We ran r²SCAN on ReMoO6 [P4/mmm] and found that its average volume per atom is 13 Å^3/atom.
When VNi2Si3 [R3m] is calculated with BEEF-vdW (remark: doubtful: it includes the strain energy of another functional's geometry), the E_f is -0.3 eV per atom.
When BiN2F5 [Immm] (-1.5% (100) biaxial strain) is calculated with evGW0@r2SCAN, the calculated band gap is 7.2 eV.
We ran GGA-PBEsol on Ti4CoNi8Al3 [P4/mmm] (P = 8 GPa) and found that its net magnetic moment μ is 0.1 μB/atom.
We ran MS-PBEl on Ga2F3 [C2/m] (P = 4 GPa) and found that its effective mass of electrons is 0.61 m0.
When Al5N4P [I-4m2] is calculated with MS2, the calculated band gap is 0.0 eV.
We ran HSE on TiVCSi [P-3m1] (uniaxial strain ε = -2.4% along [0001]) and found that its electronic DOS in a window of about ±0.2 eV centered on the Fermi energy is 0.308 states/eV per atom, its strain energy per atom is 7.143 meV atom⁻¹ and its σ (uniaxial, tension positive) is -7.514 GPa.
We ran GLLB-SC on Tl2PdF3Br [Amm2] (+6.75% shear, axes [001] and [100]) and found that its calculated smallest direct gap is 2.572 eV.
When Au3Ag4 [Immm] is calculated with GGA-PBEsol, the average volume per atom is 17 Å^3/atom.
When Hg2Zn5S5Se2 [R3m] (+0.8% (0001) biaxial strain) is calculated with GGA-PBEsol, the direction-averaged hole mass mh (harmonic mean) is 0.278 m0, the strain energy per atom is 0.969 meV atom⁻¹ and the direction-averaged in-plane stress σip (positive for tension) is 0.938 GPa.
We ran LDA (VWN) on Sn3SeTe2 [P-3m1] (with the lattice vectors of Ge3SeTe2) and found that its calculated band gap is 0.0 eV.
When C18H10Cl2O2S2 [P-1] is calculated with HSE06+D3, the average volume per atom is 12 Å^3/atom. Experiment gives it a volume of 11.20 Å³/atom (130 K, diffraction).
When PbNbS3 [Pm-3m] is calculated with PET-MAD-S 1.6 (machine-learned potential), the average volume per atom is 23 Å^3/atom.
We ran LDA on Ga2SbAs [Imm2] (remark: doubtful: it includes the strain energy of another functional's geometry) and found that its E_f is -0.1 eV per atom.
When Ca2CoPdZn [Imm2] (with the lattice vectors of Ca2IrPdZn) is calculated with PBEsol+DMFT, the largest paramagnetic-state d-shell local moment at long times is 0.518 μ_B, the largest instantaneous d-shell magnetic moment is 1.340 μ_B and the mass enhancement factor is 1.676.
When GeSn3S7Se [R3m] is calculated with r²SCAN, the average volume per atom is 23 Å^3/atom.
When Nb2CoIrNi8 [P-4m2] is calculated with optPBE-vdW, the electronic DOS in a window of about ±0.4 eV centered on the Fermi energy is 1.049 states/eV per atom, the DOS spin polarization near EF is -24.88 % and the largest on-site spin moment is 1.426 μ_B.
We ran r²SCAN on TaAgZn6 [P4/mmm] and found that its density ρ is 9.495 g/cm³, its avg. NN distance rNN is 2.715 Å, its unit cell dimension a is 4.064 Å, its cell length c is 7.213 Å and its mean distance between the tantalum site and the 12 closest atoms is 2.771 Å.
We ran MACE-MPA-0 (machine-learned potential) on Pd2PTe3 [P-3m1] (with the lattice vectors of Pd2AsTe3) and found that its bulk modulus B0 is 36 GPa.
We ran HSEsol on Au3InBi [P3m1] (+3% (0001) biaxial strain) and found that its calculated band gap is 0.0 eV.
When GaAl4P5 [I-4m2] is calculated with r²SCAN (remark: doubtful), the effective mass of electrons is 0.33 m0.
We ran EAM (force field) on PtAg6 [I4/mmm] (remark: without LO-TO splitting) and found that its maximum zone-center phonon frequency (no LO-TO splitting) is 174 cm^-1.
We ran GGA-PBEsol on Ba2BiI [P4/mmm] and found that its average volume per atom is 43 Å^3/atom.
We ran HSE06+BSE on Xe (xenon) [P6_3/mmc] and found that its binding energy of the first direct exciton is 1.591 eV, its lowest optically allowed excitonic transition energy is 5.789 eV, its strong-absorption edge at α = 10 × 10⁴ cm⁻¹ is 5.566 eV, its reflectivity at 589 nm is 5.367 % and its n(589 nm) is 1.603. Experimentally, Xe (solid, Fm-3m) has an exciton binding energy of 1 eV (Frenkel exciton, gap minus lowest exciton energy) and a refractive index of 1.485 (at 589 nm, 80 K).